DFT results

Crystal	Space group	System	Theory	Result	measured
Rb<sub>2</sub>CrF<sub>6</sub>	Fm-3m	-	r2SCAN+U	volume 17.0 Å³ per atom	volume = 17.20 Å³/atom (diffraction)
Ti2Be2Al	P4/mbm	-	DFT-PBE	formation energy -0.27 eV per atom	-
chalcopyrite MgSiAs2	I-42d	-	r2SCAN+rVV10	density 3.62 g/cm³; energy above competing phases -21 meV/atom; cohesive energy 3.60 eV/atom	-
PmLuO<sub>3</sub>	Cm	gap: HSE06, wavelength: 589, thickness: 500	PBE with independent particles and HSE06's gap	electronic permittivity by independent particles 4.19	-
CsRuBr6 (cesium ruthenium bromide)	R-3m	-	r2SCAN+rVV10	formation energy -0.75 eV per atom	-
Hf<sub>2</sub>Au<sub>2</sub>Sn	P4<sub>2</sub>/mnm	-	DFT-r2SCAN	density 14.41 g/cm³; cohesive energy 5.00 eV/atom; states at Fermi level 0.53 per eV per atom	-
LiCa<sub>2</sub>VN<sub>3</sub>	C2/m	-	r2SCAN+rVV10	formation energy -1.24 eV per atom	-
Li<sub>5</sub>Cu<sub>2</sub>C<sub>12</sub>	P-3m1	-	DFT-PBE	formation energy 0.03 eV per atom	-
CsYbI<sub>3</sub>	Pnma	-	DFT-r2SCAN	magnetic moment 0.00 μB per atom	-
YGaI<sub>6</sub>	R3	-	r2SCAN+rVV10	density 4.89 g/cm³; cohesive energy 3.02 eV/atom	-
Na<sub>5</sub>MgSiP	P-6m2	-	LAK	formation energy -0.25 eV per atom	-
NaMn<sub>3</sub>O<sub>6</sub>	Cmmm	element: Na	DFT-r2SCAN	energy above rivals once emptied of Na 373 meV per atom	-